DFT results

In6AlP4As3 (R3m) | DFT (PBEsol) | heat of formation -0.2 eV atom⁻¹
SnGeIn4Te8, atomically thin sheet | PET-OMAD-S (machine-learned potential) | heat of formation -0.2 eV atom⁻¹
Na6SiTe (P-6m2) | PET-OMat-S (machine-learned potential) | heat of formation -0.3 eV atom⁻¹
ferroelectric LiNbO3 | DFT (PBEsol) | a 5.132 Å | c-axis length 13.82 Å | D_calc 4.673 g/cc | avg. NN distance rNN 1.917 Å; vs measured: a = 5.148 Å (trigonal, single crystal), density = 4.7 g/cm³ (point group 3m, single crystal)
hexagonal Ti (P6/mmm), +3% (10-10) biaxial strain | DFT (r2SCAN) | volume 18 Å³/atom; vs measured: unstrained Ti (P63/mmc): volume = 17.66 Å³/atom (diffraction)
orthorhombic Cr2MoO9 (Cmmm) | DFT (PBEsol) | D_calc 3.572 g/cc | avg. NN distance rNN 1.805 Å | a 6.957 Å | cell parameter along the b axis 12.52 Å | c-axis length 3.673 Å | avg. NN distance at the Cr site (6 neighbors) 1.805 Å
ZnSnO3 (R32) | RPBE | effective mass of electrons 0.20 m0
monoclinic BiSe (P21/c) | PET-OMAD-S (machine-learned potential) (remark: doubtful: it includes the strain energy of another functional's geometry) | ΔE relative to P-3m1 132.7 meV atom⁻¹
orthorhombic HfZr4CN4 (Imm2) | DFT (PBEsol) | a 3.230 Å | cell parameter along the b axis 4.563 Å | c-axis length 16.16 Å | D_calc 8.528 g/cc | avg. NN distance rNN 2.266 Å | shortest center-to-vertex distance in the Hf coordination polyhedron 2.240 Å
orthorhombic HfSiO4 (Cmmm), +1.2% (001) biaxial strain | PET-MAD-S 1.6 (machine-learned potential) | volume 10 Å³/atom; vs measured: unstrained HfSiO4 (I41/amd): volume = 10.73 Å³/atom (diffraction)
monoclinic In7P4As3 (Cm) | PBE+D3(BJ) (remark: doubtful: the gap is so narrow that the bands may be inverted) | reciprocal of the direction-averaged inverse hole effective mass 0.053 m0
In4NAs3 (R3m), -1.2% biaxial strain in the (10-10) plane | PET-OMAD-S (machine-learned potential) | strain energy 2.491 meV atom⁻¹ | average of the two in-plane principal stresses (tension taken as positive) -1.304 GPa
rhombohedral V2RuCoSi2 (R-3m), -0.5% (0001) biaxial strain | LAK | theoretical energy band gap 0.0 eV
orthorhombic MgSiAs2O8 (Amm2), under uniaxial strain of +2% in the [010] direction | DFT (r2SCAN) | effective mass of electrons 0.41 m0
rhombohedral BiSbSTe2 (R3m), +1% (0001) biaxial strain | PET-MAD-S 1.6+D3(BJ) (machine-learned potential) | strain energy 1.489 meV atom⁻¹ | average of the two in-plane principal stresses (tension taken as positive) 0.738 GPa
orthorhombic GeTe | r2SCAN+rVV10 | volume 27 Å³/atom; vs measured: GeTe (Fm-3m): volume = 27.27 Å³/atom (diffraction)
beta-FeB | DFT (PBE) | N(E) within ~0.2 eV of EF 0.799 states/eV per atom | spin polarisation in the vicinity of the Fermi level -71.62 % | max. atomic spin moment ms 1.234 μB; vs measured: ordered moment = 1.1 μB (for Fe, 4 K, magnetisation)
GaS, atomically thin sheet | rSCAN | ionization potential 6.6 eV
tetragonal TiCo2Pd (P4mm) | DFT (PBE) | a 2.764 Å | c-axis length 6.980 Å | D_calc 8.475 g/cc | avg. NN distance rNN 2.534 Å
rhombohedral Zn2AsBr (R3m), under uniaxial strain of +1.5% in the [11-20] direction | DFT (LDA) | volume 24 Å³/atom
orthorhombic Co2RuO4 (Imma), under uniaxial strain of +2% in the [010] direction | CHGNet 0.3.0 (machine-learned potential) | strain energy 1.253 meV atom⁻¹ | σ (uniaxial, tension positive) 1.980 GPa
trigonal Au2CuIn3 (P-3m1) | SevenNet-l3i5 (machine-learned potential) | volume 22 Å³/atom
monoclinic Ge3Si5 (Pm), under uniaxial strain of -1.6% in the [100] direction | Tersoff (force field) | strain energy 2.468 meV atom⁻¹ | σ (uniaxial, tension positive) -2.307 GPa
trigonal MgZn2Se3 (P3m1) | DFT (PBEsol) (remark: without LO-TO splitting) | top zone-centre optical mode 309 1/cm